Computed values

MACE-MPA-0 (machine-learned potential) predicts that Ga4N2PAs (P3m1) (+0.75% uniaxial strain along [0001]) has a total energy per atom referenced to zero strain of 0.371 meV/atom and an axial stress under uniaxial loading (tensile positive) of 0.949 GPa.

DFT-LDA gives GeSi3O8 (C2) (-1.6% uniaxial strain along [100]) an electron effective mass of 0.58 m_0.

DFT (PBE) predicts that monoclinic VTi3O8 (Cm) ((001) in-plane biaxial strain of -0.5%) has a unit-cell edge length a of 12.22 Å, a lattice parameter b of 3.743 Å, a length of lattice vector c of 6.616 Å, a mass density of 3.700 g cm⁻³, a mean nearest-neighbor separation of 1.843 Å and a minimum first-shell distance around V of 1.666 Å.

vdW-DF-cx gives PtCo3GeSi3 (Pm) (+2.4% biaxial strain in the (001) plane) (remark: doubtful: it includes the strain energy of another functional's geometry) a total energy per atom referenced to zero strain of 15.89 meV/atom.

PET-MAD-S 1.6 (machine-learned potential) gives SnGeN2 (I-42d) a ΔE_f of 0.31 eV per atom.

PET-MAD-S 1.6 (machine-learned potential) predicts that monoclinic Ba2SiGeF12 (C2/m) has a ΔE_f of -3.63 eV per atom.

DFT (PBEsol) predicts that orthorhombic NbRuO4 (Cmmm) ((001) in-plane biaxial strain of +2%) has a maximum first-shell bond length around niobium of 2.010 Å and a strain along the (001) plane normal of -2.949 %.

DFT (PBE) gives rhombohedral Au3Pt4 (R3m) (uniaxial strain ∥ [0001]: +2%) an electronic density of states near the Fermi level (within about 0.2 eV) of 0.884 states/eV per atom.

DFT (PBE) predicts that tetragonal PbNa2NP (P4/mmm) has a theoretical electronic band gap of 0.00 eV.

MACE-MPA-0 (machine-learned potential) gives tetragonal Ni3Cu3Mn2 (P-4m2) a modulus of rigidity (Hill average) of 71.05 GPa, a Young's modulus E in the Hill approximation of 184.3 GPa, a second-order elastic constant C11 of 204.8 GPa, a second-order elastic constant C12 of 126.3 GPa, a second-order elastic constant C13 of 124.6 GPa and a second-order elastic constant C33 of 203.0 GPa.

DFT (PBEsol) predicts that rhombohedral GaInO3 (R-3) (at a pressure of 8 GPa) has a unit-cell edge length a of 5.186 Å, a length of lattice vector c of 13.87 Å, a mass density of 7.172 g cm⁻³, a mean nearest-neighbor separation of 1.962 Å, a minimum first-shell distance around Ga of 1.932 Å and a maximum first-shell bond length around gallium of 2.047 Å.

DFT (PBEsol) gives ScHf2TaO8 (I-4) (+3% biaxial strain in the (001) plane, other dimensions held) an electron effective mass of 1.73 m_0.

DFT-LDA gives orthorhombic Sn2InAg5 (Pmm2) (at a pressure of 1 GPa) a volume of 18.6 A^3/atom.

r2SCAN meta-GGA predicts that α-Ga2O3 ((0001) in-plane biaxial strain of -2.4%) has a minimum optical phonon frequency ω_min at the Γ point (imaginary modes negative) of 164.3 cm-1, an average high-frequency dielectric constant of 3.910, a direction-averaged n(0) of 1.977 and a birefringence (n_e − n_o) of 0.004. As measured, Ga2O3 (R-3c) has a refractive index of 2.01 (film, 269 nm, at 633 nm, spectroscopic ellipsometry). As measured, unstrained Ga2O3 (α, corundum, R-3c) has an electronic permittivity of 3.69.

CHGNet 0.3.0 (machine-learned potential) predicts that half-Heusler FeTaSb (F-43m) has a volume of 17.9 A^3/atom.

DFT (PBEsol) gives orthorhombic InSe (Pnnm) a modulus of rigidity (Hill average) of 19.54 GPa, a Young's modulus E in the Hill approximation of 49.04 GPa, an ω_max(Γ) of the simulation cell of 223.6 cm-1, a ν (Hill average) of 0.255, a polycrystalline P-wave velocity of 3.068 km/s and a transverse elastic wave velocity in the polycrystal of 1.759 km/s.

r2SCAN+D3(BJ) gives hexagonal AlB7N8 (P-6m2) a unit-cell edge length a of 2.602 Å, a length of lattice vector c of 26.82 Å, a mass density of 2.267 g cm⁻³ and a mean nearest-neighbor separation of 1.502 Å.

DFT (PBEsol) gives orthorhombic Nb2CN (Pmm2) an electronic density of states near the Fermi level (within about 0.4 eV) of 0.420 states/eV per atom.

PET-OMat-S (machine-learned potential) predicts that Co5Ni3SiGe3 (P3m1) has a ΔE_f of -0.22 eV per atom.

DFT (PBE) predicts that orthorhombic SnPbSTe (Pmm2) has a minimum optical phonon frequency ω_min at the Γ point (imaginary modes negative) of -44.96 cm-1.

DFT (PBE) predicts that tetragonal RuHfPb2O6 (I4/m) has an electronic density of states near the Fermi level (within about 0.2 eV) of 0.290 states/eV per atom, a spin polarization around the Fermi energy of -92.43 % and a largest atomic spin magnetic moment of 1.305 μ_B.

DFT (PBE) gives monoclinic MoNbTi2S8 (C2/m) an electronic density of states near the Fermi level (within about 0.4 eV) of 0.472 states/eV per atom.

DFT (PBE) gives cubic ordered LaSe0.75S0.25 (Pm-3m) (remark: doubtful) an electronic density of states near the Fermi level (within about 0.2 eV) of 0.642 states/eV per atom.

r2SCAN+rVV10 predicts that orthorhombic Ti4CN3 (Pmmm) has an electronic density of states near the Fermi level (within about 0.2 eV) of 0.380 states/eV per atom.

r2SCAN+rVV10 predicts that Ga2Ge4O11 (P-1) (on the lattice of In2Ge4O11) has an electron effective mass of 0.34 m_0.

MACE-MPA-0 (machine-learned potential) gives Fe2PtNi (P4mm) a modulus of rigidity (Hill average) of 89.89 GPa, a Young's modulus E in the Hill approximation of 234.9 GPa, a second-order elastic constant C11 of 333.2 GPa, a second-order elastic constant C12 of 83.69 GPa, a second-order elastic constant C13 of 169.1 GPa and a second-order elastic constant C33 of 323.5 GPa.

DFT (PBEsol) predicts that TiSiC2 (P3m1) has a second-order elastic constant C13 of 135.9 GPa, a second-order elastic constant C33 of 192.2 GPa and a second-order elastic constant C44 of 70.88 GPa.

DFT-LDA gives trigonal MgGeO2 (P3m1) a directionally averaged hole effective mass (harmonic mean) of 3.849 m_0.

HSE06@PBE gives a 2D sheet of GaTe (lattice fixed to that of GaSe) an electron affinity (EA) of 3.41 eV.

DFT (PBEsol) predicts that PdNiSi2 (P4mm) (at 3 GPa) has a volumetric strain of -1.609 %.

SevenNet-l3i5 (machine-learned potential) predicts that rock-salt ZrC has a polycrystalline P-wave velocity of 8.069 km/s, a transverse elastic wave velocity in the polycrystal of 4.799 km/s and a Debye temperature derived from elastic moduli of 669.8 K. As measured, ZrC (Fm-3m) has a longitudinal speed of sound of 8.24 km/s (298 K) and a Debye temperature of 587 K (diffraction).

MACE-MPA-0 (machine-learned potential) predicts that monoclinic B3Al2Sb5 (C2) (remark: without LO-TO splitting) has a highest-frequency Γ mode without LO–TO splitting of 432 cm-1.